Computed values

Task: estimate the DFT (r2SCAN) result for Ag2 Br3 Cl2 Cs3 (I4/mmm, No. 139) (-2% uniaxial strain along [110]).
Answer: volume per atom 37.0 Å³/atom

Task: estimate the r2SCAN+rVV10 result for Bi1 Mn2 Rh2 Sb1 (P$\bar{4}$m2, No. 115).
Answer: electronic density of states near the Fermi level (within about 0.4 eV) 0.610 states/eV per atom, spin polarization near E$_{F}$ 1.83 %, highest spin magnetic moment among all atomic sites 4.128 μ_B and ΔE$_{mix}$ vs. F$\bar{4}$3m MnRhSb and F$\bar{4}$3m MnRhBi 1.032 meV/atom

Q: What does hybrid DFT (HSE06) give for CaWO4 (I41/a) (remark: without LO-TO splitting)?
A: The maximum zone-center phonon frequency (no LO-TO splitting) is 949 cm^-1.
In the lab, it shows a highest zone-centre phonon of 911 cm⁻¹ (room-temperature Raman scattering).

Task: estimate the DFT-LDA result for F8 Mo1 O1 W1 (Cm, No. 8) (remark: doubtful: it includes the strain energy of another functional's geometry).
Answer: formation energy from the elements -2.68 eV atom⁻¹

Task: estimate the DFT (PBEsol) result for Ga2 Mg1 Se4 (P$\bar{4}$2m, No. 111).
Answer: isotropic shear modulus μ (Hill approximation) 19.42 GPa, VRH-averaged elastic modulus E 50.22 GPa, elastic stiffness constant C$_{11}$ 62.36 GPa, elastic stiffness constant C$_{12}$ 45.29 GPa and elastic stiffness constant C$_{13}$ 26.95 GPa

Q: What does r2SCAN+D3(BJ) give for B-Ta$_{2}$O$_{5}$?
A: The volume per atom is 11.9 Å³/atom.
Experimentally, Ta2O5 (Pmmm) has a volume of 12.73 Å³/atom (diffraction).

Task: estimate the LDA+U result for O4 Rb3 V1 (I$\bar{4}$2m, No. 121) (on the lattice of K3VO4) (remark: without LO-TO splitting).
Answer: maximum zone-center phonon frequency (no LO-TO splitting) 873 cm^-1

Q: What does SevenNet-l3i5 (machine-learned potential) give for γ-TiCu (P4/nmm, No. 129) (-1.5% biaxial strain in the (110) plane)?
A: The strain energy is 4.969 meV/atom and the avg. in-plane stress (+ = tension) is -3.768 GPa.

Task: estimate the PET-OMat-S (machine-learned potential) result for Cs1 Cu1 S1 (Cmcm, No. 63) (+2.4% uniaxial strain along [010]).
Answer: volume per atom 34.7 Å³/atom

Q: What does HISS give for PtPdSe4 (C2/m)?
A: The electronic density of states near the Fermi level (within about 0.2 eV) is 0.189 states/eV per atom.

Q: What does sX-LDA give for LiAgBiAsO6 (R3) (remark: doubtful: the cell and its end members may not have kept one structure)?
A: The ΔE$_{mix}$ vs. C2 Ag$_{2}$BiAsO$_{6}$ and C2 Li$_{2}$BiAsO$_{6}$ is 16.04 meV/atom.

Task: estimate the MACE-MPA-0 (machine-learned potential) result for Au1 Bi1 O4 (I$\bar{4}$, No. 82) (remark: doubtful: it relaxed to a cell whose proportions differ from the given one's by over 8%).
Answer: volume per atom 17.6 Å³/atom

Q: What does SevenNet-0 (machine-learned potential) give for Rh1 Y2 (Fm$\bar{3}$m, No. 225)?
A: The formation energy from the elements is -0.58 eV atom⁻¹.

Q: What does optB88-vdW give for Cd2 Hg1 Se1 Te2 (Imm2, No. 44)?
A: The volume per atom is 34.0 Å³/atom.

Q: What does DFT (PBEsol) give for Al7 Zn2 (P$\bar{3}$1m, No. 162) (remark: doubtful)?
A: The room-temperature resistivity is 3.9 uOhm cm.

Q: What does DFT-LDA give for Ag2CdSiSe2Te2 (C2)?
A: The formation energy from the elements is -0.19 eV atom⁻¹.

Task: estimate the DFT-LDA result for Mg2SnZn2O5 (R3m).
Answer: volume per atom 12.6 Å³/atom

Q: What does DFT-LDA give for Ir1 Nb1 Sn1 (F$\bar{4}$3m, No. 216) (remark: doubtful)?
A: The hole effective mass m$_{h}$* harmonically averaged over directions is 0.375 m0.

Q: What does PET-OMat-S (machine-learned potential) give for PdCoO$_{2}$ delafossite (+1.6% biaxial strain in the (10-10) plane, other dimensions held)?
A: The lowest zone-center optical phonon frequency (negative if imaginary) is 152.7 cm^-1.

Task: estimate the r2SCAN+D3(BJ)-ATM result for Ca1 Ge1 O8 Sr5 (Immm, No. 71) (remark: doubtful: it includes the strain energy of another functional's geometry).
Answer: formation energy from the elements -2.80 eV atom⁻¹

Q: What does MACE-MPA-0+D3(BJ) (machine-learned potential) give for Ga2 In1 Se2 Te1 (P3m1, No. 156) (+3.6% biaxial strain in the (0001) plane, other dimensions held)?
A: The strain energy is 19.67 meV/atom and the avg. in-plane stress (+ = tension) is 2.874 GPa.

Task: estimate the PET-OMat-S (machine-learned potential) result for Mo1 Ni1 Si1 (Imma, No. 74).
Answer: volume per atom 12.4 Å³/atom

Q: What does DFT (PBEsol) give for Ca1 Cl2 (Fm$\bar{3}$m, No. 225)?
A: The highest Gamma-point phonon wavenumber of the calculated cell is 194.3 cm^-1.

Q: What does DFT (r2SCAN) give for Ti2Rh2Co3Ni (Fmmm) (+1.2% uniaxial strain along [001])?
A: The volume per atom is 12.2 Å³/atom.

Task: estimate the hybrid DFT (HSE06) result for LiTl2AlF6 (Fm-3m).
Answer: formation energy from the elements -2.82 eV atom⁻¹

Task: estimate the DFT (r2SCAN) result for Co4 Cu1 Nb1 (F$\bar{4}$3m, No. 216).
Answer: formation energy from the elements 0.00 eV atom⁻¹

Task: estimate the WC result for Cd1 Se3 Te1 Zn3 (P3m1, No. 156) (+0.75% uniaxial strain along [11-20]).
Answer: calculated energy gap 0.00 eV

Task: estimate the optB88-vdW result for Bi1 Nb1 Si1 (P4/nmm, No. 129).
Answer: formation energy from the elements -0.06 eV atom⁻¹

Task: estimate the DFT (PBEsol) result for Al1 Mo1 N1 Ti1 (P$\bar{6}$m2, No. 187).
Answer: room-temperature resistivity 47.4 uOhm cm

Q: What does DFT (PBEsol) give for Cd4 S1 Te3 (Cm, No. 8)?
A: The formation energy from the elements is -0.42 eV atom⁻¹.

Task: estimate the hybrid DFT (HSE06) result for As2 Cr1 Hf1 (P$\bar{3}$m1, No. 164) (-2% biaxial strain in the (0001) plane).
Answer: total magnetic moment per atom 0.00 μB per atom

Task: estimate the r2SCAN+SOC result for vacancy-ordered double perovskite Rb$_{2}$TiCl$_{6}$.
Answer: formation energy from the elements -2.12 eV atom⁻¹
Experimentally, Rb2TiCl6 (Fm-3m) has a formation enthalpy of -1767 kJ/mol, or -2.035 eV/atom.